r2SCAN meta-GGA run on AgIrF6 (C2/m) finished: electron density-of-states effective mass = 8.1 m₀, effective density of states in the conduction band at 300 K = 5.8e+20 cm⁻³, energy separation to the next conduction band of the same spin = 0.02 eV, valence-band density-of-states effective mass = 23 m₀, effective valence band density of states (300 K) = 2.8e+21 cm⁻³, E(VB) − E(VB−1) in the spin channel of the valence-band maximum = 0.21 eV
r2SCAN+rVV10 run on Al2Si2O5(OH)4 (Cc) finished: compression modulus = 58 GPa [experiment: Al2Si2O5(OH)4 (kaolinite, P1): bulk modulus 47.9 GPa]
r2SCAN meta-GGA run on strontium aluminosilicate (C2/c) finished: electron density-of-states effective mass = 0.47 m₀, effective density of states in the conduction band at 300 K = 8.1e+18 cm⁻³, energy separation to the next conduction band = 1.64 eV, hole mass = 13 m₀, valence-band density-of-states effective mass = 15 m₀, effective valence band density of states (300 K) = 1.4e+21 cm⁻³
r2SCAN meta-GGA run on TiTe (P63/mmc) finished: mean atomic volume = 23.2 Å3/atom [experiment: volume 20.34 Å³/atom (diffraction)]
r2SCAN+U run on Na2NpPuCl8 (P2/m) finished: mean atomic volume = 29.4 Å3/atom
r2SCAN+rVV10 run on ReTe2Cl12 (P-1) finished: hole effective mass along the a axis = 2.3 m₀
r2SCAN meta-GGA run on zinc hexafluorostannate (R-3) finished: Vzz(F) = 13.8 ×10²¹ V/m², asymmetry parameter η of the F EFG tensor = 0.21
r2SCAN meta-GGA run on CaNbO3 (R3c) finished: dip position in the reflection spectrum = 520 nm, reflectance R(λ_dip) = 1 %
r2SCAN meta-GGA run on Rh4PtZn2Ga (P4/mmm) finished: mean ε2 over 800–2500 nm (interband only, no Drude term) = 44
r2SCAN+U run on ordered In0.5Al0.5WO4 (P-3m1) finished: hole effective mass mh* in the (001) plane = 11 m₀, hole effective mass along the c axis = 2.3 m₀
r2SCAN meta-GGA run on ordered In0.5Ga0.5Sn3 (P4/mmm) finished: imaginary part of the dielectric constant due to interband transitions at 0.5 eV = 163, imaginary part of the dielectric constant due to interband transitions at 0.75 eV = 62, imaginary part of the dielectric constant due to interband transitions at 1 eV = 44, imaginary part of the dielectric constant due to interband transitions at 1.25 eV = 33, imaginary part of the dielectric constant due to interband transitions at 1.5 eV = 31, imaginary part of the dielectric constant due to interband transitions at 2 eV = 29
r2SCAN meta-GGA run on Pt5Zn2Ge (Pbam) finished: magnitude of e²qQ/h at the Ge site = 41.5 MHz, highest Ge NQR frequency = 6.86 MHz
r2SCAN+U run on K4BiPu3O12 (P-1) finished: magnetization M = 0.00 μB/atom
r2SCAN meta-GGA run on Y2Co2B2CN (P4mm) finished: ⟨q_Bader⟩(Y) = 1.90 e, ⟨q_Bader⟩(Co) = -0.12 e, ⟨q_Bader⟩(B) = 0.37 e, ⟨q_Bader⟩(C) = -2.23 e, ⟨q_Bader⟩(N) = -2.08 e
r2SCAN+U+rVV10 run on MgNiCo5O12 (P1) finished: electron effective mass parallel to the layers = 11 m₀, electron density-of-states effective mass = 10 m₀, effective density of states in the conduction band at 300 K = 8.2e+20 cm⁻³, energy separation to the next conduction band of the same spin = 0.08 eV, hole mass = 11 m₀, in-plane hole effective mass = 7.3 m₀
HSE06 hybrid DFT run on Rb2LiGaCl6 (P-3m1) finished: theoretical direct band gap = 4.74 eV, theoretical band gap including spin-orbit coupling = 4.74 eV